t-Se; LDA (remark: doubtful: it relaxed to a cell whose proportions differ from the given one's by over 8%); calculated band gap: 0.19 eV [measured: band gap = 1.8 eV (grey (trigonal))]
CaMgPSbSr in Cmc21, orthorhombic; r²SCAN; E_f: -1.19 eV atom⁻¹
NaCaLaH6 in P3; r²SCAN; calculated lowest direct band-gap energy E_dir: 3.850 eV
BaNSn in P42/mmc, tetragonal; MS-B86bl (remark: doubtful: it includes the strain energy of another functional's geometry); E_f: -0.13 eV atom⁻¹
AsMn5 in Cmmm, orthorhombic; GGA-PBEsol (remark: doubtful); net spin moment: 0.47 μ_B/atom
Cl6In2RbY in R3, rhombohedral; r²SCAN; directionally averaged hole effective mass (harmonic mean): 4.538 mₑ; C11: 22.75 GPa; C12: 21.91 GPa; C13: 9.59 GPa; C33: 7.52 GPa
Cl3F in Cmc21, orthorhombic, at 8 GPa; HSE06+D3; longest Cl–neighbour distance in the first coordination sphere: 1.967 Å; volumetric change: -37.14 %
HfS2 in R-3m, rhombohedral; r2SCAN+D3(BJ)-ATM; calculated lowest direct band-gap energy E_dir: 2.358 eV
ordered AlP0.8Sb0.2 in I-4m2, tetragonal; HSE; calculated lowest direct band-gap energy E_dir: 1.581 eV
MgS4Se2Zn5 in P3m1, trigonal; PET-OMat-S (machine-learned potential); bulk modulus: 61 GPa
O3PbSn in Cmcm, orthorhombic; HSE; calculated band gap: 3.22 eV [measured: O3PbSn (Fd-3m): band gap = 2.8 eV (powder, UV-vis diffuse reflectance)]
γ-N5P3; GGA-PBEsol; lowest zone-centre optic mode frequency (negative when imaginary): 250.1 cm-1; average lattice thermal conductivity at 300 K: 85.40 W m-1 K-1; direction-averaged lattice contribution to the thermal conductivity at 300 K with every element isotopically pure: 85.57 W m-1 K-1
BTa in Cmcm, orthorhombic, +0.8% biaxial strain in the (001) plane; GGA-PBEsol; lowest zone-centre optic mode frequency (negative when imaginary): 165.9 cm-1
BaIrO6Rh in P312, trigonal, +1% uniaxial strain along [0001], other dimensions held; rev-vdW-DF2; density of states within about 0.2 eV of the Fermi energy: 0.665 states/eV per atom
beta-V2O5 in P21/m, +2.4% biaxial strain in the (001) plane; HSE06+D3(BJ); calculated lowest direct band-gap energy E_dir: 3.342 eV; E_strain: 9.112 meV/atom; direction-averaged in-plane stress σ_ip (positive for tension): 5.071 GPa [measured: unstrained V2O5 (Pmmn): smallest direct gap = 2.3 eV (powder, diffuse reflectance)]
Ag2ZnF4 in I-4; GGA-PBEsol; conduction-band effective mass: 0.55 mₑ
ordered Hf0.5Zr0.5GeAs in P4mm, tetragonal; OFR2; calculated band gap: 0.00 eV
Ba4F2O3 in C2/m, monoclinic; GGA-PBEsol (remark: without LO-TO splitting); maximum zone-center phonon frequency (no LO-TO splitting): 365 cm-1
ordered InAs0.25P0.25Sb0.5 in Cm, monoclinic, +3.6% shear strain between [010] and [100]; r2SCAN0 (remark: doubtful: the step to a band edge, which was taken from another method's bands, may not hold here); calculated band gap: 1.17 eV
MgZn4Te5 in R-3m; HSE; calculated band gap: 0.00 eV
BeHSbSr in P3m1, trigonal; GGA-PBEsol; static dielectric constant ε_0: 14.0
Co6Sc3TiZr2 in Cmmm, orthorhombic; GGA-PBEsol; E_f: -0.36 eV atom⁻¹
NbPt in Pmma; LDA; density of states within about 0.2 eV of the Fermi energy: 0.826 states/eV per atom; Fermi-surface average of v_F: 4.181 10⁵ m/s
ClF3K2Pd in Amm2, orthorhombic; PET-MAD-S 1.6 (machine-learned potential); bulk modulus: 24 GPa